Simulation summary

| Compound | Space group | Case | Functional | Magnetization M [μ_B/atom] | lab value |
|---|---|---|---|---|---|
| rhombohedral Ti₄CrC₅ | #166 | -1.5% biaxial (0001) strain at constant perpendicular cell length | DFT-PBEsol | 0.03 | - |
| rhombohedral MnFeCo₆Si₈ | #146 | - | DFT-PBEsol | 0.12 | - |
| orthorhombic Sb₂TiAlO₆ | #25 | - | HSEsol | 0.09 | - |
| L10 FePt | #123 | -0.8% isotropic strain within the (001) plane | DFT-r2SCAN | 1.75 | unstrained FePt (P4/mmm): net moment = 1.7 μB/atom |
| tetragonal MnNiAg₂ | #123 | with the lattice vectors of MnNiZn₂ | DFT-PBE | 0.98 | - |
| antifluorite K₂OsBr₆ | - | - | RPBE | 0.22 | - |
| hexagonal WReS₂Se₂ | #187 | pressurized to 6 GPa | PBE+D3(BJ) | 0.07 | - |
| cubic TiCr₃N₄ | #221 | - | AM05 | 0.86 | - |
| rhombohedral MnCoSn₂O₆ | #146 | -3.6% isotropic strain within the (0001) plane | DFT-PBE | 0.19 | - |
| hexagonal CsMnI₃ | #194 | -3.6% biaxial (0001) strain at constant perpendicular cell length | DFT-PBE | 0.00 | - |
| L12 Fe3Pt | Pm-3m | +1.2% biaxial strain in the (001) plane | DFT-PBEsol | 2.07 | unstrained Fe3Pt (Cu3Au type, Pm-3m): saturation moment per atom = 2.24 μB (0 K, ordered state) |
| orthorhombic Fe₂PtNi | #47 | - | RPBE | 1.71 | - |
| orthorhombic Co₂PtPd | #47 | -1.5% isotropic strain within the (001) plane | DFT (LDA) | 1.06 | - |
| trigonal Mo₃ReS₄Se₄ | #156 | pressurized to 1 GPa | DFT (LDA) | 0.00 | - |
| orthorhombic Li₂MnF₄ | #65 | +2% biaxial (001) strain at constant perpendicular cell length | DFT-PBEsol | 0.71 | - |
| trigonal SnReSe₄ | #156 | pressurized to 0.5 GPa | rev-vdW-DF2 | 0.14 | - |
| tetragonal Pb₂RuTaO₆ | #123 | uniaxial strain ∥ [001]: -1% | DFT (LDA) | 0.08 | - |
| B20 MnSi | - | +3% axial strain along [110] at fixed cross-section | DFT-PBEsol | 0.49 | unstrained MnSi (P213): saturation moment per atom = 0.2 μB (magnetization measurement) |
| V5Cd2C3 | R-3m | - | DFT-PBE | 0.00 | - |
| cubic Sr₂ZrFeO₆ | #225 | +1.6% axial strain along [110] at fixed cross-section | DFT-PBEsol | 0.20 | - |
| monoclinic Ta₇Mn₆Si₈ | #10 | - | DFT-PBE | 0.00 | - |
| Cu2Ni2O3 | Fddd | - | PBE+U | 0.00 | - |
| cubic Sr₂MnCoO₆ | #225 | - | optB88-vdW | 0.49 | - |
| Ba2MnB6O12 | R-3 | - | DFT-r2SCAN | 0.24 | - |
| rhombohedral Fe₂InO₄ | #166 | +3% biaxial (0001) strain at constant perpendicular cell length | DFT-PBEsol | 1.29 | - |
| HfVSe₂Te₂ | - | 2D sheet, +2% uniaxial strain along the shortest lattice vector | DFT-PBEsol | 0.23 | - |
| Cs2MnPtI6 | P-3m1 | - | DFT-PBE | 0.31 | - |
| cubic Fe₇Co | #229 | - | DFT-PBE | 2.30 | - |
| hexagonal Mn₃Fe₃Sn₂ | #187 | - | AM05 | 1.54 | - |
| monoclinic Mn₃Ni₃Sn₂ | #6 | uniaxial strain ∥ [100]: -2.4% | DFT-PBE | 0.55 | unstrained Ni1.5Mn1.5Sn (alloy, Fm-3m): saturation moment per atom = 1 μB (3 K, SQUID M(H) extrapolated from 7 T to zero field) |
| monoclinic CdMnSe₂ | #12 | - | LAK | 0.00 | - |
| tetragonal Pb₃SnRu₂O₉ | #123 | - | vdW-DF2 | 0.24 | - |